Computed values

We ran r2SCAN meta-GGA on Cu6InSn (P-3m1) (2 + 2 superlattice) and found that its volume per atom is 14.0 A^3/atom.
We ran PET-OMat-S (machine-learned potential) on C49 zirconium disilicide and found that its volume per atom is 16.8 A^3/atom. Experiment gives it a volume of 16.71 Å³/atom (diffraction).
We ran PET-MAD-S 1.6 (machine-learned potential) on ZrNbMo2SiGe (P21) (2 + 2 superlattice) and found that its formation energy per atom is -0.59 eV/atom.
When LaPdAl2 (Cmcm) is calculated with r2SCAN meta-GGA, the formation energy per atom is -0.78 eV/atom.
When Ba2SrMgSe2S2 (P2/m) (2 + 2 superlattice) is calculated with HSE06 hybrid DFT, the volume per atom is 29.1 A^3/atom.
When aluminum antimonide (P42/mnm) is calculated with HSE06 hybrid DFT, the volume per atom is 30.9 A^3/atom. Measurements on AlSb (F-43m) find a volume of 28.86 Å³/atom (diffraction).
When Sn2Ge2SeSTe2 (Pm) (1 + 1 superlattice) is calculated with DFT (PBEsol), the volume per atom is 25.8 A^3/atom.
We ran DFT (PBEsol) on SrCaAg (Cmcm) and found that its volume per atom is 32.5 A^3/atom.
We ran SevenNet-0 (machine-learned potential) on CaMgPN3 (Cm) (1 + 1 superlattice) and found that its arithmetic mean of the Voigt and Reuss shear moduli is 53.90 GPa, its aggregate Young's modulus Y (VRH) is 142.1 GPa, its maximum zone-centre vibrational frequency of the computational cell is 968.7 cm-1, its VRH Poisson's ratio is 0.318, its isotropic aggregate V_P is 8.200 km s⁻¹ and its v_t (polycrystal) is 4.239 km s⁻¹.
When CaBi2O4 (C2/m) is calculated with DFT (PBEsol), the formation energy per atom is -1.81 eV/atom.
We ran DFT (PBEsol) on Ru2SiGe (R-3m) (2 + 2 superlattice) and found that its volume per atom is 12.9 A^3/atom.
We ran r2SCAN meta-GGA on Rh2Ag (P-3m1) and found that its C33 is 307.7 GPa, its C44 is 56.22 GPa, its VRH Poisson's ratio is 0.316, its isotropic aggregate V_P is 5.098 km s⁻¹, its v_t (polycrystal) is 2.645 km s⁻¹ and its Debye characteristic temperature from elastic data is 358.9 K.
We ran r2SCAN meta-GGA on TaNb3Co2Ni2 (Cm) (2 + 2 superlattice) and found that its average distance from Ni to its 9 nearest neighbors is 2.597 Å and its average distance from Co to its 9 nearest neighbors is 2.592 Å.
We ran PBEsol+DMFT on Li4Ni (I4/mmm) and found that its highest long-lived on-site d-electron moment in the paramagnetic (PM) phase is 0.211 μB, its largest instantaneous d-shell magnetic moment is 0.937 μB and its QP mass enhancement is 1.420.
We ran TASK on K4Sn4As2SbP (Cm) and found that its calculated energy gap is 1.34 eV.
We ran DFT-LDA on NiSnBiSb (Pm) (1 + 1 superlattice) and found that its optical reflectance for 589 nm light is 51.83 %, its n at 589 nm is 2.645, its imaginary part of the refractive index at 589 nm is 2.946, its n at 193 nm is 0.902 and its imaginary part of the refractive index at 193 nm is 1.850.
When Sr2MgZnP2F2 (P-4m2) (1 + 1 superlattice) is calculated with r2SCAN meta-GGA, the formation energy per atom is -2.22 eV/atom.
When TiGaRuIr (P3m1) (3 + 3 superlattice) is calculated with r2SCAN meta-GGA, the DOS near E_F (about ±0.4 eV) is 0.347 states/eV per atom.
We ran DFT (PBEsol) on BaRh3Pb2 (P6/mmm) and found that its DOS near E_F (about ±0.4 eV) is 0.506 states/eV per atom.
When BaSr2CaIr4 (Pm) (1 + 1 superlattice) is calculated with mBEEF, the DOS near E_F (about ±0.4 eV) is 0.542 states/eV per atom.
When LaAg2Pb2 (I4/mmm) is calculated with DFT (PBEsol), the DOS near E_F (about ±0.4 eV) is 0.352 states/eV per atom.
We ran OFR2 on W4BC (Pca21) (2 + 2 superlattice) and found that its calculated energy gap is 0.00 eV.
We ran HSE06 hybrid DFT on W2RhCo (P4/mmm) and found that its volume per atom is 13.6 A^3/atom.
We ran r2SCAN meta-GGA on Ir2Ni4Al2C (P4/mmm) and found that its volume per atom is 11.7 A^3/atom.